optB88-vdW gives a (10-10)-oriented film of Mg2Ir3Sb (about 8 Å thick (on the ordered crystal's own axes), with In for the outermost Mg) a calculated band-gap energy of 0.00 eV.
DFT-PBEsol predicts that a tin-on-magnesium substitution in trigonal Mg3Y3PtPd2 (#157) (1 in 9) has a substitution energy of -0.89 eV.
DFT-r2SCAN gives a neutral hydrogen interstitial in tetragonal MnBi2Se4 (#141) (28-atom cell) a total spin moment per cell of 1 μ_B and a max. atomic spin moment ms of 4.275 μ_B.
SOGGA11 gives cubic copper thiophosphate (#215) a DOS near EF (about ±0.4 eV) of 0.232 states/eV per atom.
DFT-HSE06 gives the orthorhombic ordered Ba0.5Sr0.5Au2 (100) surface (#71) (9.5 Å film) (remark: doubtful) a DOS near EF (about ±0.2 eV) of 0.274 states/eV per atom.
r2SCAN+D3(BJ) gives orthorhombic Ni5AsSe2 (#69) a DOS near EF (about ±0.4 eV) of 0.704 states/eV per atom.
r2SCAN-L predicts that a neutral Tl-on-Y antisite in MgYHgTl (F-43m) (32-atom cell) has a calculated occupied-unoccupied gap of 0.000 eV.
r2SCAN+D3(BJ) predicts that a neutral vacant copper site in tetragonal CaCu2Sb2O4Se2 (#139) (44-atom cell) has a DOS near EF (about ±0.4 eV) of 0.363 states/eV per atom.
DFT-r2SCAN gives a neutral vacant aluminum site (site 1 of 3) in monoclinic InAl3N3P (#6) (32-atom cell) an average outward displacement of the defect's nearest neighbors of 0.405 angstrom and a largest displacement of a host atom of 0.410 angstrom.
HISS gives the orthorhombic Pd3Se (100) surface (#63) (11.5 Å film) a calculated band-gap energy of 0.00 eV.
DFT-HSE06 predicts that a neutral vacant oxygen site (3-fold site) in monoclinic lutetium titanate (#12) (33-atom cell) has an average outward displacement of the defect's nearest neighbors of 0.022 angstrom and a largest displacement of a host atom of 0.110 angstrom.
HSE06+D3 gives orthorhombic ordered InSe0.5S0.5 (#31) an average volume per atom of 28.6 Å³/atom.
HISS gives ZnP2 (Pna21) a calculated band-gap energy of 2.53 eV. When ZnP2 (P41212) is measured, the band gap is 2.14 eV (300 K, indirect absorption edge).
HISS gives the rhombohedral MgHg2Zn2Te5 (11-20) surface (#160) (6.7 Å film) a calculated min. direct gap of 2.329 eV.
N12 gives a tungsten-on-chromium substitution in tetragonal Hf2CrSi2 (#127) (1 in 6) a DOS near EF (about ±0.4 eV) of 0.512 states/eV per atom.
DFT-r2SCAN gives the trigonal Mg2CdZnO4 (11-20) surface (#156) (6.7 Å film) an electron affinity χ of 3.75 eV.